With WC, we obtain for Au3NiPd2Sn6(110) (C2/m) (slab thickness = 8.1 Å) a calculated band gap of 0.00 eV.

With AM05, we obtain for Ag3CuO2 (R-3m) a calculated gap between filled and empty levels of 0.020 eV.

Calculations on lead diselenide (I4/mcm) with DFT (r2SCAN) yield a lattice constant a of 6.474 Å and a lattice constant c of 7.812 Å. Experiment gives it a = 6.427, c = 7.703 Å (powder X-ray diffraction).

With DFT (PBEsol), we obtain for Se5TeY5(100) (C2/m) (slab thickness = 12.2 Å) a density of states within about 0.2 eV of the Fermi level of 0.500 states/eV per atom.

Calculations on cubic perovskite SrFeO3 (Pm-3m) with DFT (r2SCAN) (remark: doubtful) yield a density of states within about 0.4 eV of the Fermi level of 0.154 states/eV per atom and a spin polarisation near the Fermi level of 1.89 %.

With DFT (PBEsol), we obtain for a Mg substitutional on Mn in Ga2MnZn (P4/mmm) (1 out of 8) a substitution energy of 0.27 eV.

Calculations on CoW2(101) (I4/mcm) (slab thickness = 5.5 Å) with DFT (PBEsol) yield a work function of 4.75 eV.

Calculations on BaGe3Sr (Cmcm) with DFT (PBEsol) yield a density of states within about 0.2 eV of the Fermi level of 0.529 states/eV per atom.

Calculations on the (11-20) surface of RbLiPdF6 (P312) (7.9 Å film) with r2SCAN+D3(BJ)-ATM yield a calculated smallest direct gap of 0.215 eV.

With DFT (r2SCAN), we obtain for As3La2NiRh4 (C222) a lattice constant a of 5.993 Å, a lattice constant b of 5.996 Å and a lattice constant c of 10.07 Å.

Calculations on a (11-20) film of Mg2PbS3 (about 8 Å thick (on the ordered crystal's own axes)) with hybrid DFT (HSE06) yield an electron affinity of 2.94 eV.

With DFT (PBEsol), we obtain for AgAuZr4 (P4/mmm) (remark: without LO-TO splitting) a top optical phonon of 209 cm-1.

With SevenNet-0 (machine-learned potential), we obtain for CoMn8 (I4/mmm) (remark: not the ground state) an energy of formation of -0.03 eV/atom.

With DFT (PBEsol), we obtain for the (101) surface of LaCoAs2 (P4/nmm) (10.9 Å film) a surface energy of 0.97 J/m2.

Calculations on CoNi2PtSi2 (P4mm) with vdW-DF2 yield a volume of 13.1 Å³/atom.

Calculations on LiCoSO4F (P-1) with AM05 yield a largest spin moment on one atom of 2.600 μB.

With DFT (PBEsol), we obtain for an Y substitutional on Ba in Ba6IrPt2 (R-3) (1 out of 24) a substitution energy of -0.17 eV.

Calculations on a Ge substitutional on In in BaInMgPt2 (I-4m2) (1 out of 5) with optPBE-vdW (remark: doubtful: it includes the strain energy of another functional's geometry) yield a substitution energy of -0.03 eV.

Calculations on AgNbRb2S4(010) (Fddd) (slab thickness = 10.1 Å) with HISS+SOC yield a calculated smallest direct gap of 2.739 eV.

With DFT (PBEsol), we obtain for a (100) thin film of Ag4Zn5 (parent-cubic {110} orientation, thickness of about 8 Å, with replacement of the outermost silver by magnesium) a calculated band gap of 0.00 eV.

Calculations on ordered BeAl0.5Ga0.5SiN3 (P1) with hybrid DFT (HSE06) yield a volume of 9.1 Å³/atom.

With DFT (r2SCAN), we obtain for CsF6FeGa(11-20) (P312) (slab thickness = 5.4 Å) an ionization energy of 3.64 eV.

With hybrid DFT (HSE06), we obtain for the neutral Pt vacancy in GePt2Y (P63/mmc) (32-atom supercell, referenced to the pure elements) (remark: doubtful: it includes the strain energy of another functional's geometry) a defect formation energy of 1.81 eV.

Calculations on Pd substituting for Co in Nb2Fe3Co (R-3m) (1 in 4) with r2SCAN+rVV10 yield a density of states within about 0.4 eV of the Fermi level of 1.065 states/eV per atom, a spin polarisation near the Fermi level of 9.82 %, a net spin moment of the cell of 35.17 μB and a largest spin moment on one atom of 2.633 μB.

Calculations on a neutral B vacancy (site 3 of 7) in B7P4AsSb2 (Cm) (42-atom cell, from the pure elements) with hybrid DFT (HSE06) (remark: doubtful: it includes the strain energy of another functional's geometry) yield a defect formation energy of 2.73 eV.

Calculations on Mn substituting for Rh in Rh (Fm-3m) (1 in 27) with DFT (r2SCAN) yield a density of states within about 0.4 eV of the Fermi level of 1.293 states/eV per atom, a spin polarisation near the Fermi level of 3.35 %, a net spin moment of the cell of 0.449 μB and a largest spin moment on one atom of 3.624 μB.

Calculations on ordered CaIn0.5Ga1.5Al2 (P-4m2) with HSEsol yield a density of states within about 0.4 eV of the Fermi level of 0.229 states/eV per atom.

With DFT (r2SCAN), we obtain for Ni4Si4Ti2Zr (Immm) an energy of formation of -0.86 eV/atom.

With PET-OMat-S (machine-learned potential), we obtain for the (110) surface of Ag5Cu (P4/mmm) (8.1 Å film) a surface energy of 0.84 J/m2.

With DFT (r2SCAN), we obtain for the neutral La vacancy in AgCu4Ge3La2 (P-4m2) (periodic cell with 30 atoms) a mean outward shift of the defect site's first shell of neighbours of -0.028 Å and a largest shift of a host atom of 0.142 Å.

With hybrid DFT (HSE06), we obtain for Ga substituting for Pb in PbCdSn2Te4 (P2/m) (1 in 4) (remark: doubtful: it includes the strain energy of another functional's geometry) a substitution energy of 0.67 eV.

With DFT (r2SCAN), we obtain for the neutral Ca vacancy in ordered CaMg0.5Zn0.5Bi2 (I-4m2) (periodic cell with 32 atoms) a mean outward shift of the defect site's first shell of neighbours of -0.039 Å and a largest shift of a host atom of 0.140 Å.